Computed values

## dilithium peroxide in Cmce
LDA results
theoretical bandgap energy: 2.96 eV
observed: LiO (P63/mmc): optical gap = 3.0 eV (powder, 295 K, UV/Vis diffuse reflectance)

## GeHf6Si in Pm-3
PBEsol results
electronic DOS in a window of about ±0.2 eV centered on the Fermi energy: 1.134 states/eV per atom
G_VRH: 53.43 GPa
aggregate Young's modulus Y (VRH): 140.3 GPa
C11: 247.4 GPa
C12: 64.02 GPa
C44: 36.62 GPa

## Fe3Ni5 in R-3m, -0.8% biaxial strain in the (0001) plane
r2SCAN results
magnetic moment per atom: 1.49 μB/atom

## C5H7Br2N5 in Pnma, on the lattice of C5H7Cl2N5
LDA results
theoretical minimum direct band gap: 2.399 eV

## As2In3Sb in P-3m1
RPA@r2SCAN results
E_f: -0.08 eV atom⁻¹

## AlMnPt in P6_3/mmc
MACE-MPA-0 (machine-learned potential) results
average volume per atom: 14.8 Å3/atom

## AlNi4Ru3 in Pmmm, +0.75% biaxial strain in the (001) plane
r2SCAN results
average volume per atom: 12.1 Å3/atom

## CoMn2O6Ta in P1
PBEsol results
elastic-constant Debye temperature TD: 397.5 K

## AuCdSc in P-62m, on the lattice of MgScAu
PBEsol results
theoretical bandgap energy: 0.00 eV

## trirutile-type nickel tantalate
mBJ results
maximum spin magnetic moment on a single atom: 1.807 μ_B
observed: ordered moment = 1.93 μB (tri-rutile, for Ni, 2 K, neutron powder diffraction)

## CPbYb3 in Pm-3m
PBEsol results
remark: doubtful: the cell is unstable against strain in DFT
C11: 36.40 GPa
C12: 52.88 GPa
C44: 27.06 GPa

## RbCrI3 in C2/m
r2SCAN results
magnetic moment per atom: 0.80 μB/atom

## Y6WO12 in R-3, at 12 GPa
DD-RSH-CAM results
absorption edge at α = 10 μm⁻¹: 6.029 eV
reflectance (589 nm): 10.75 %
refractive index n (λ = 589 nm): 1.976
extinction coefficient k at 589 nm: 0.000
refractive index n (λ = 193 nm): 2.656
extinction coefficient k at 193 nm: 0.589

## In3Pd4SbSn2 in P3m1
OFR2 results
electronic DOS in a window of about ±0.2 eV centered on the Fermi energy: 0.337 states/eV per atom

## NaCaP in F-43m
N12 results
remark: doubtful
hole conductivity effective mass (directional harmonic mean): 3.544 m_0

## C12H8O4S4 in C222_1
HSE06+D3(BJ) results
theoretical bandgap energy: 2.48 eV

## K4S4Th in C2/m
mBEEF results
remark: doubtful
hole conductivity effective mass (directional harmonic mean): 2.166 m_0

## O8TiW2 in P-3m1, on the lattice of ZrW2O8
r2SCAN0 results
theoretical minimum direct band gap: 4.948 eV

## Ga2Ta3Zr in Fmm2
PBEsol results
average volume per atom: 17.3 Å3/atom

## Pb3S6SnZn2 in P3m1
r2SCAN results
remark: doubtful: it relaxed to a cell whose proportions differ from the given one's by over 8%
average volume per atom: 25.0 Å3/atom

## F2O6P2Ti in P-3, at 1.5 GPa
HSE06+D3 results
theoretical bandgap energy: 4.46 eV

## Al5Mn4Ni in P4/mmm, -2% biaxial strain in the (100) plane
PBEsol results
average volume per atom: 12.2 Å3/atom

## HfN2O8Sr in P-3
r2SCAN results
theoretical bandgap energy: 4.31 eV

## HfZrNbN3 in P3m1
HSE06 results
remark: doubtful: it includes the strain energy of another functional's geometry
E_f: -1.56 eV atom⁻¹